Simulation summary

Crystal	Space group	System	Method	Result	observed
Cu₂OsBr₆	R3̄, No. 148	-	r2SCAN+rVV10	E_form -0.27 eV/atom	-
BiCuS₂	Cmc2₁, No. 36	-	r2SCAN+rVV10	E_form -0.35 eV/atom	BiCuS2 (Pnma): formation enthalpy = -138.2 kJ/mol (298 K, EMF)
NaHfON	R3m	-	r²SCAN	net magnetization 0.00 μ_B/atom	-
Ca₂CoFeO₆	P2₁/c, No. 14	-	r2SCAN+U	ρ 4.54 g/cm³; D(EF) 0.02 per eV per atom	-
LiNiMnF₆	P4₂nm, No. 102	-	r2SCAN+U	net magnetization 0.00 μ_B/atom	-
Cs₂PdI₃Cl₃	R3m, No. 160	-	HSEsol	net magnetization 0.00 μ_B/atom	-
La₂Rh₃IrSi₄	Ibam, No. 72	-	r²SCAN	net magnetization 0.00 μ_B/atom	-
YbMn₂Sb₂	P3̄m1, No. 164	-	r2SCAN+rVV10	net magnetization 0.00 μ_B/atom	-
Mg₂Zr₇Pt	P4/mmm, No. 123	-	r²SCAN	E_form -0.21 eV/atom	-
Rb₂NaYF₆	I4/m, No. 87	-	r2SCAN+rVV10	constant-volume dP/dT at room temperature calculated with the r2SCAN functional 3.58 MPa/K	-
Mg2Ni3AlO8	R3m	-	r²SCAN	E_form -1.99 eV/atom	-
KSbS₂	Pc, No. 7	-	HSE06+D3	net magnetization 0.00 μ_B/atom	-
aluminum phosphate	C2, No. 5	-	r²SCAN	ρ 1.96 g/cm³; signed distance to the hull of all other phases (positive above) 21 meV atom⁻¹; cohesive energy of the solid 5.90 eV/atom	AlPO4 (berlinite, P3121): density = 2.57 g/cm³
AuSbTe	P3m1, No. 156	-	r2SCAN+rVV10	E_form -0.08 eV/atom	-
Mo4As2S11	P3	-	r2SCAN+rVV10	net magnetization 0.00 μ_B/atom	-
RbAgC2	P-6m2	-	r²SCAN	E_form 0.38 eV/atom	-
sodium ferrite	P2₁3, No. 198	-	r2SCAN+U	volume 14.5 Å3/atom	NaFeO2 (Pna21): volume = 13.60 Å³/atom (diffraction)
Cs₃Co₂O₅	Pm, No. 6	-	r2SCAN+U	volume 20.6 Å3/atom	-
BaBeSi2O6	P21	-	r²SCAN	E_form -3.14 eV/atom	-
TiW2C3	P63/mmc	-	r²SCAN	E_form -0.33 eV/atom	-
RbMnTe₂	I4̄m2, No. 119	-	GGA-PBE	ρ 4.62 g/cm³; signed distance to the hull of all other phases (positive above) 130 meV atom⁻¹; cohesive energy of the solid 2.83 eV/atom; D(EF) 0.42 per eV per atom	-
LiAgCuMnO₄	Pm, No. 6	-	r2SCAN+U	ρ 5.77 g/cm³	-
CeOCl	P4/nmm	-	r2SCAN+U	volume 19.1 Å3/atom	volume = 19.08 Å³/atom (diffraction)
rubidium copper trichloride	I4/mcm, No. 140	double counting: following, kelvin: 600	PBEsol+DMFT at 600 K	magnetic-ion share of the DMFT DOS at the gap edge where that share is smaller (0 if gapless or if a wide band sets the gap) 0.0 %	-